At the PBE level, a sheet of TaSnSe4 shows a formation energy from the elements of -0.54 eV/atom. According to rev-vdW-DF2, TiTa (space group P-6m2) has a formation energy from the elements of 0.16 eV/atom. According to SevenNet-l3i5 (machine-learned potential), Co2Cu3Al5 (space group P4/mmm) has a C44 of 47.75 GPa. According to PBE, GaSc3N4 (space group P-43m) has a bulk modulus B of 143 GPa. According to PBE, HfTiO4 (hafnium titanate) (space group Pc) (+1% uniaxial strain parallel to [100]) has a longest O–neighbour distance in the first coordination sphere of 2.183 Å and a mean ε_trans of -0.297 %. At the r2SCAN level, ZrHfO4 (space group Pmmn) (lattice fixed to that of ZrTiO4) shows an average nearest-neighbor distance of 2.042 Å and a mean bond length between the Hf site and its 4 nearest neighbours of 2.037 Å. At the optB88-vdW level, B2 ScAg (space group Pm-3m) shows a formation energy from the elements of -0.32 eV/atom. When ScAg (Pm-3m) is measured, the formation enthalpy is -52.5 kJ/mol. According to LDA, Sc2ZrGeO7 (space group Cmc21) (remark: doubtful: it includes the strain energy of another functional's geometry) has a formation energy from the elements of -3.19 eV/atom. At the PBE+rVV10L level, Si6C5Ge (space group Cm) shows a computed VBM–CBM gap of 0.00 eV. At the LDA level, MgZnCl4 (space group P-4m2) shows a lowest optical phonon frequency at Γ (imaginary shown as negative) of 44.21 1/cm. At the PBEsol level, Ge2Si3 (space group C2/m) shows a volume per atom of 21.2 A^3/atom. According to PBE+D3(BJ), InGaSSe (space group P3m1) (+2.4% (0001) biaxial strain, out-of-plane dimension fixed) has an elastic strain energy of 8.932 meV/atom and an average in-plane normal stress (+ tensile, − compressive) of 2.242 GPa. At the revPBE level, Ca2MgPbGe2 (space group P-4m2) shows a computed VBM–CBM gap of 0.00 eV. At the PBEsol level, YAl2 (space group Fd-3m) shows a volume per atom of 19.8 A^3/atom. According to PBEsol, a two-dimensional crystal of MoReS4 (uniaxial strain of +1% parallel to the shortest primitive vector, no Poisson relaxation) has a work function Φ of 4.49 eV. At the LDA level, CoNi4Si10 (space group R-3m) (+2.4% biaxial strain in the (0001) plane) (remark: doubtful) shows an elastic strain energy of 14.92 meV/atom. According to PET-OMat-S (machine-learned potential), PbSnSe2 (space group R-3m) (under 2 GPa pressure) has a volume per atom of 27.8 A^3/atom. According to PBE, A-type yttria (space group P-3m1) (-0.5% biaxial strain parallel to (0001)) has a direction-averaged hole mass mh (harmonic mean) of 0.907 m_e, an elastic strain energy of 0.605 meV/atom and an average in-plane normal stress (+ tensile, − compressive) of -1.420 GPa. According to rSCAN, AlYO3 (space group P3m1) (under 4 GPa pressure) has a computed VBM–CBM gap of 3.83 eV. According to PET-OMat-S (machine-learned potential), cuprostibite (dicopper antimonide) has a volume per atom of 16.5 A^3/atom. In the lab, Cu2Sb (P4/nmm) shows a volume of 16.28 Å³/atom (diffraction). At the SevenNet-l3i5 (machine-learned potential) level, ScInGa2Se6 (space group P-3m1) (remark: without LO-TO splitting) shows a highest phonon wavenumber at q = 0 (without LO–TO splitting) of 209 1/cm. At the PW91 level, SrCaCu2O4 (space group P4/mmm) (-0.5% biaxial strain parallel to (001)) shows a DOS near EF (about ±0.2 eV) of 0.175 states/eV per atom. At the PBE level, W2MoO9 (space group P-3m1) (+3.6% biaxial strain parallel to (0001)) shows an a-axis length of 5.609 Å, a unit-cell parameter c of 6.359 Å, a theoretical density of 5.824 g cm⁻³, an average nearest-neighbor distance of 1.933 Å, a shortest center-to-vertex distance in the W coordination polyhedron of 1.937 Å and a longest W–neighbour distance in the first coordination sphere of 1.938 Å. According to HSE06@PBE, KLiTa2O6 (space group R3) (+3% uniaxial strain parallel to [0001]) has a computed VBM–CBM gap of 4.65 eV. At the PBE level, Pb4C3Ge (space group P-43m) shows a volume per atom of 22.3 A^3/atom. At the PBE level, Hf3SiO8 (space group P-43m) (on the lattice of Hf3TiO8) shows a bulk modulus B of 207 GPa. According to PBEsol, Sr2ZnReO6 (space group Fm-3m) has a computed VBM–CBM gap of 0.00 eV. At the PBE level, SrCa2F6 (space group P-3m1) shows a lowest optical phonon frequency at Γ (imaginary shown as negative) of 96.33 1/cm. At the PBE level, Pd3Pb2S2 (space group R-3m) (+2% uniaxial strain along [11-20], other dimensions held) shows an elastic strain energy of 1.891 meV/atom and a uniaxial stress (tension positive) of 1.373 GPa. According to PBE, Zn2TeSe (space group P-4m2) has a volume per atom of 26.5 A^3/atom. According to MACE-MPA-0 (machine-learned potential), CdZnGe2O6 (space group R3) has a lowest optical phonon frequency at Γ (imaginary shown as negative) of 85.21 1/cm. According to mBJ, HfTi2SiO8 (space group Pmmm) has a direction-averaged hole mass mh (harmonic mean) of 2.711 m_e.